CuInSe$_3$Sr (space group P2$_1$/m) | revPBE0 | computed band gap 1.80 eV
GaAlN2 (space group I-42d), -0.75% biaxial strain in the (001) plane | PBEsol (remark: without LO-TO splitting) | highest-frequency Γ mode without LO–TO splitting 720 cm-1
chalcopyrite AgGaS2 (space group I-42d), -3% biaxial strain in the (110) plane | PBEsol (remark: without LO-TO splitting) | highest-frequency Γ mode without LO–TO splitting 372 cm-1 [experiment: unstrained AgGaS2 (I-42d): highest zone-centre phonon 368 cm⁻¹ (a transverse E mode)]
NiO (space group R-3m), -3% uniaxial strain along [1-100] | r²SCAN | highest Γ-point phonon frequency of the simulation cell 525.8 cm-1 | highest spin moment of any atom 1.586 μ_B | strain energy 6.177 meV/atom | applied uniaxial stress (σ > 0 for tension) -7.246 GPa [experiment: unstrained NiO (rhombohedral, R-3m): ordered moment 2 μB (for Ni, neutron diffraction)]
Se$_2$Te$_2$VW (space group P$\bar{6}$m2) | r²SCAN | highest spin moment of any atom 1.113 μ_B
Au$_2$Cl$_6$Zr (space group P$\bar{3}$m1) | HSE06 | computed band gap 2.64 eV
Bi$_2$MgRb$_2$Sr (space group P$\bar{4}$m2) | MACE-MPA-0 (machine-learned potential) | bulk modulus K 16 GPa
Mn$_3$Nb$_2$Ti (space group P4/mmm), +0.5% uniaxial strain along [100] | SevenNet-l3i5 (machine-learned potential) | min. optical phonon freq. at Γ (imag. as negative) 80.37 cm-1
Mg2CdNi3Zn2 (space group Immm) | r²SCAN | volume 13.9 Å³ per atom
Mg$_2$MoO$_8$Sc$_2$W (space group C2/m) | LDA (remark: not the ground state) | magnetization M 0.00 μ_B/atom
MnNi$_{10}$Sn (space group C2/m) | MACE-MPA-0 (machine-learned potential) | bulk modulus K 176 GPa
AlVO4 (space group F-43m), at 4.5 GPa | HSE06 | computed band gap 5.19 eV
CaYRh4 (space group F-43m) | HSE06 | computed band gap 0.00 eV
CsEuS$_2$ (space group P6$_3$/mmc) | PBEsol | magnetization M 1.50 μ_B/atom
Ca$_6$HfO$_8$ (space group Fm$\bar{3}$m) | MACE-MPA-0 (machine-learned potential) | volume 14.8 Å³ per atom
Ag$_3$Pt (space group Pm$\bar{3}$m), +1% uniaxial strain along [111] | r²SCAN | min. optical phonon freq. at Γ (imag. as negative) 108.7 cm-1